Calculated properties

In experiments on InTe (I4/mcm) at ambient pressure, the band gap is 0.22 eV (polycrystal, optical absorption). According to HSE, tetragonal InTe in I4/mcm (at 4 GPa) has a calculated band gap of 0.0 eV.
At the mBJ level, Zn7S4Se3 in No. 160 shows a calculated band gap of 3.0 eV.
Experiment gives Pt (Fm-3m) a volume of 15.09 Å³/atom (diffraction). At the GGA-PBE level, Pt in No. 225 shows a volume of 16 Å³ per atom.
Measurements on unstrained Bi2Te2S (R-3m) find a band gap of 0.22 eV (polycrystal, from the Seebeck coefficient against temperature). According to HSE, Bi2Te2S in R-3m (+1.2% biaxial strain in the (0001) plane) has a calculated band gap of 0.4 eV.
In experiments on Ga2O3 (α (corundum), R-3c) at ambient pressure, the smallest direct gap is 5.3 eV. According to HSE06@PBE, α-Ga2O3 in No. 167 (P = 6 GPa) has a calculated smallest direct gap of 4.567 eV.
At the r2SCAN+rVV10 level, SnWS4 in No. 156 shows a volume of 21 Å³ per atom.
At the optB88-vdW level, CoRuSi2 in No. 123 shows a density of states within about 0.2 eV of the Fermi level of 0.423 states/eV per atom and a mean Fermi velocity of 4.209 10⁵ m/s.
At the GGA-PBEsol level, RuHfSr2O6 in No. 12 shows a density of states within about 0.2 eV of the Fermi level of 0.267 states/eV per atom, a spin polarisation near the Fermi level of -95.36 % and a largest spin moment on one atom of 1.059 μB.
When GeS0.5Se0.5 (alloy, Pnma) is measured, the band gap is 1.28 eV (optical absorption). At the GW (G0W0 from PBE) level, ordered GeS0.5Se0.5 in No. 31 shows a calculated band gap of 1.1 eV.
According to PBE+U, Co2SrP2O8 in No. 2 has a volume of 14 Å³ per atom.
According to GGA-PBEsol, MgNaBO3 in No. 15 (-1% uniaxial strain parallel to [100]) has an energy relative to the unstrained cell of 0.625 meV/atom and a uniaxial stress, positive in tension of -1.961 GPa.
As measured, FeTe (P63/mmc) has a volume of 17.67 Å³/atom (diffraction). At the MACE-MPA-0 (machine-learned potential) level, hexagonal FeTe in No. 194 shows a volume of 18 Å³ per atom.